First-principles data

tetragonal ZnSnO₂ (space group P4mm, no. 99) was studied in PBE+rVV10L (remark: doubtful), where its hole conductivity effective mass (directional harmonic mean) equals 1.282 m₀.
tetragonal ZrPbS (space group P4/nmm, no. 129) (P = 0.5 GPa) was studied in PBE (remark: doubtful), where its electronic DOS g(EF) equals 0.379 states/eV per atom.
orthorhombic Ba₄Ti₃O₁₀ (space group Cmce, no. 64) (P = 9 GPa) was studied in B3LYP, where its calculated bandgap equals 3.6 eV.
Within r2SCAN, orthorhombic CoNi₂Si₆ (space group Immm, no. 71) is found to have a volume per atom of 13 Å3/atom.
Within PBEsol, rhombohedral YGaN₂ (space group R-3m, no. 166) is found to have a ρ_calc of 6.565 g/cm^3, an average nearest-neighbor distance of 2.248 Å, an a-axis lattice constant of 3.277 Å, a lattice constant c of 15.23 Å and an avg. NN distance at the Y site (6 neighbors) of 2.343 Å.
orthorhombic CdP (space group Pbca, no. 61) was studied in PET-MAD-S 1.6 (machine-learned potential), where its volume per atom equals 21 Å3/atom.
Within PBE, tetragonal ordered Mo₀.₅W₀.₅O₃ (space group P4/mmm, no. 123) (+1.5% biaxial strain in (001), no Poisson relaxation) (remark: without LO-TO splitting) is found to have a top zone-centre optical mode of 894 cm-1.
monoclinic CoPt₃GeSi₃ (space group Pm, no. 6) was studied in WC, where its electronic DOS in a window of about ±0.2 eV centered on the Fermi energy equals 0.281 states/eV per atom.
D03 Fe₃Ga (space group Fm-3m, no. 225) was studied in LDA, where its volume per atom equals 11 Å3/atom. When Fe3Ga (Pm-3m) is measured, the volume is 12.45 Å³/atom (diffraction).
Within GW (G0W0@PBE), 3R-MoSe₂ (-3% biaxial strain in (0001), no Poisson relaxation) is found to have a calculated minimum direct energy gap of 1.852 eV. Experiment gives unstrained MoSe2 (P63/mmc) a smallest direct gap of 1.55 eV (single crystal, 300 K, A exciton transition energy, exciton binding not added, piezoreflectance).
Within LDA, La2Pt3Pd3 (space group P-4m2) (+2% biaxial strain in the (100) plane) (remark: doubtful) is found to have an electronic DOS in a window of about ±0.2 eV centered on the Fermi energy of 0.465 states/eV per atom.
γ-CuI (space group F-43m) was studied in PBE+U, where its calculated minimum direct energy gap equals 1.777 eV. When it is measured, the band gap is 3.06 eV (sphalerite, 298 K).
Within PBEsol, rhombohedral Ag₂Cu₂Al (space group R3m, no. 160) (uniaxial strain ∥ [0001]: +3.6%, transverse dimensions constant) (remark: doubtful) is found to have a uniaxial stress σ (positive in tension) of 6.493 GPa.
Within PBEsol, cubic NaBaNbBiO₆ (space group F-43m, no. 216) is found to have a volume per atom of 15 Å3/atom.
Within PET-MAD-S 1.6+D3(BJ) (machine-learned potential), orthorhombic ordered MoSe₁.₅Te₀.₅ (space group Imm2, no. 44) (remark: without LO-TO splitting) is found to have a top zone-centre optical mode of 348 cm-1.
rhombohedral GaBP₂ (space group R3m, no. 160) (uniaxial strain ∥ [0001]: +1%, transverse dimensions constant) was studied in rSCAN, where its calculated minimum direct energy gap equals 1.447 eV.